Computed values

MoS₃SeW [P3m1] (+1% (0001) biaxial strain, out-of-plane dimension fixed) was studied in PBE+D3(BJ), where its mean nearest-neighbour (NN) spacing equals 2.432 Å, its smallest first-neighbour distance of sulfur equals 2.404 Å and its distance from S to its farthest first-shell neighbor equals 2.421 Å.
Within PBE+D3(BJ), As₂Cl₂LaV [Pm] is found to have a calculated electronic band gap of 0.4 eV.
AgF₆MnRb₂ [Fm3̄m] (+1.6% [111] uniaxial strain, lateral dimensions fixed) was studied in PET-OMat-S (machine-learned potential), where its strain-induced change in total energy equals 0.866 meV/atom and its stress along the uniaxial loading direction (positive for tension) equals 1.003 GPa.
Within MACE-MPA-0 (machine-learned potential), MoO₉Re₂ [P4/mmm] ((100) biaxial strain, ε = +2%) is found to have a strain-induced change in total energy of 18.11 meV/atom and an average in-plane normal stress (+ tensile, − compressive) of 9.778 GPa.
Within PBEsol, Mg₂O₆TiZr [P4/mmm] (remark: doubtful) is found to have a hole eff. mass (directional harmonic avg.) of 1.668 m₀.
AsNb₂P [Imm2] ((001) biaxial strain, ε = -1%) was studied in PET-OMAD-S (machine-learned potential) (remark: without LO-TO splitting), where its ω_max(Γ) equals 368 cm^-1.
In experiments on Cr (Im-3m), the shear modulus is 115.4 GPa, the Young's modulus is 279 GPa (300 K, bulk), the C11 is 350 GPa (bcc) and the C12 is 70.2 GPa (bcc, 300 K). Within r²SCAN, Cr [Im-3m] is found to have an electronic DOS in a window of about ±0.2 eV centered on the Fermi energy of 0.614 states/eV per atom, an average Fermi velocity of 5.709 10⁵ m/s, a modulus of rigidity (Hill average) of 131.9 GPa, an isotropic Young's modulus in the Voigt–Reuss–Hill (VRH) scheme of 342.9 GPa, a stiffness matrix element C11 of 554.7 GPa and a stiffness matrix element C12 of 150.1 GPa.
AsGaInP [Pc] (P1 ordering, 50% unlike pairs) was studied in PBE, where its average volume per atom equals 25 Å³ per atom.
Within PBEsol, BaO₉Pb₂Zr₃ [Amm2] (under uniaxial strain of +2% in the [100] direction) is found to have a distance from Pb to its farthest first-shell neighbor of 2.354 Å and a mean strain normal to the load axis of -0.467 %.
CdHf₂MgO₆ [R3] was studied in PBE0@PBE, where its calculated E_g^dir equals 6.140 eV.
Within PBEsol, BaCaHfZrO6 [I-4] (-1% biaxial strain in the (100) plane) (remark: doubtful) is found to have a hole eff. mass (directional harmonic avg.) of 1.272 m₀.
In the lab, BiS2 (C2/m) shows an optical gap of 1.1 eV (at an unstated temperature, by UV-Vis-NIR spectroscopy). Within r2SCAN+D4, bismuth disulfide [C2/m] is found to have a calculated electronic band gap of 1.3 eV.
Al₃GaTi₄ [Pmmm] ((010) biaxial strain, ε = +0.5%) was studied in MACE-MPA-0 (machine-learned potential), where its average volume per atom equals 16 Å³ per atom.
BaF₄Sr [R3̄m] was studied in PET-MAD-S 1.6 (machine-learned potential), where its modulus of rigidity (Hill average) equals 30.80 GPa, its isotropic Young's modulus in the Voigt–Reuss–Hill (VRH) scheme equals 79.99 GPa, its stiffness matrix element C11 equals 104.9 GPa, its stiffness matrix element C12 equals 46.99 GPa, its stiffness matrix element C13 equals 45.17 GPa and its stiffness matrix element C33 equals 111.0 GPa.
Within mBJ, Y2ScInN4 [I4/mmm] (+2% biaxial strain in the (110) plane) is found to have a calculated electronic band gap of 1.0 eV.
Within PET-OMat-S (machine-learned potential), Mg₇O₈Zn [P2/m] (under +1.2% shear between [100] and [010]) is found to have a strain-induced change in total energy of 0.488 meV/atom and a shear stress of 1.356 GPa.
CdMg₆O₈Zn [P4/mmm] (under uniaxial strain of +2% in the [001] direction) was studied in SevenNet-l3i5 (machine-learned potential), where its average volume per atom equals 10 Å³ per atom.
Within PBE, ZrTi3Si3Ge [Pm] (-1.5% biaxial strain in the (010) plane) is found to have a calculated electronic band gap of 0.0 eV.
O₈PbSi₂Sn [Imm2] (5 GPa) was studied in r²SCAN, where its hole eff. mass (directional harmonic avg.) equals 1.453 m₀.
Within MACE-MPA-0+D3(BJ) (machine-learned potential), MgO₂Zn [Pm] ((001) biaxial strain, ε = -1.5%) is found to have a strain-induced change in total energy of 2.915 meV/atom and an average in-plane normal stress (+ tensile, − compressive) of -2.569 GPa.
Cu₇In₃ [C2] (under uniaxial strain of +2% in the [010] direction) was studied in PBEsol, where its electronic DOS in a window of about ±0.2 eV centered on the Fermi energy equals 0.264 states/eV per atom.
Within PBEsol, Li2SiO3 [Cmc21] (-3.6% biaxial strain in the (001) plane, other dimensions held) (remark: doubtful: two programs disagree under PBEsol) is found to have a strain-induced change in total energy of 18.18 meV/atom.
Within PBE, a freestanding sheet of Al₅Ga₃Se₄Te₄ (remark: doubtful) is found to have an E_vac − E_CBM of 3.7 eV.
Experiment gives CaCo2P2 (I4/mmm) an ordered moment of 0.35 μB (single crystal, for Co, 4.2 K, zero-field 59Co NMR). Within PBE, CaCo₂P₂ [I4/mmm] is found to have an electronic DOS in a window of about ±0.2 eV centered on the Fermi energy of 0.537 states/eV per atom, a spin polarisation near the Fermi level of 27.64 %, a maximum spin magnetic moment on a single atom of 0.570 μ_B, a directionally averaged bare plasma frequency of 3.975 eV, an intraband plasma frequency ω_p (E ∥ ab) of 3.705 eV and a Drude plasma frequency for light polarized along c of 4.466 eV.